HSE06@PBE predicts that the (010) Ge2N2O surface (No. 36) (11.7 Å thick film) has a calculated VBM–CBM gap of 2.9 eV.
HSE06@PBE gives the (010) GaAl2As2P surface (No. 8) (10.0 Å thick film) a calculated VBM–CBM gap of 1.6 eV.
HSE06@PBE predicts that the (110) ZrGeTe4 surface (No. 36) (7.7 Å thick film) has a calculated VBM–CBM gap of 1.0 eV. As measured, bulk ZrGeTe4 (Cmc21) has a band gap of 0.5 eV (photoresponse onset).
SCAN predicts that the (11-20) K2PtSi2 surface (No. 164) (8.6 Å thick film) (remark: doubtful: the gap is so narrow that the bands may be crossed or inverted) has a calculated VBM–CBM gap of 0.0 eV.
GGA-PBE predicts that monoclinic HfO2 (P21/c) has a calculated VBM–CBM gap of 4.0 eV. Experiment gives it a band gap of 6.0 eV (monoclinic, approximate).
PBE+D3 predicts that otavite (CdCO3) (R-3c) has a calculated VBM–CBM gap of 2.7 eV.
r²SCAN gives a (001) slab of tantalum carbide (thickness of about 11 Å, with substitution of the outermost Ta by Nb) a calculated VBM–CBM gap of 0.0 eV.
HSE06@PBE gives a 2D form of AuAlSe2 (No. 31) (4 monolayers) a calculated VBM–CBM gap of 1.1 eV.
HSE06@PBE gives the (110) surface of rock-salt NaCl (Fm-3m) (4.0 Å film) a calculated VBM–CBM gap of 5.8 eV. In the lab, bulk NaCl (Fm-3m) shows a band gap of 9.0 eV (approximate, optical absorption).
PW91 gives ordered InP0.5Sb0.5 (No. 8) a calculated VBM–CBM gap of 0.0 eV.
r²SCAN+rVV10 predicts that a (11-20) slab of thallium bismuth telluride (thickness of about 11 Å, with substitution of the outermost Bi by Lu) has a calculated VBM–CBM gap of 0.7 eV.
PBE0@PBE predicts that a 2D form of ordered Sn0.5Ge0.5S (No. 26) (1 monolayer) has a calculated VBM–CBM gap of 2.7 eV.
GW (G0W0@PBE) predicts that zirconium germanate (No. 14) has a calculated VBM–CBM gap of 4.6 eV.
WC predicts that the (11-20) ZnSnCTe surface (No. 160) (7.6 Å thick film) has a calculated VBM–CBM gap of 0.6 eV.
HSE06@PBE predicts that a 2D form of 4H-gallium selenide (3 monolayers) has a calculated VBM–CBM gap of 2.1 eV. Experimentally, GaSe (P63mc) has a band gap of 3.0 eV (film, 2 layers, 77 K, scanning tunnelling spectroscopy).
PBE+D3(BJ) gives ordered BiNbTe1.5Se2.5 (No. 6) a calculated VBM–CBM gap of 0.0 eV.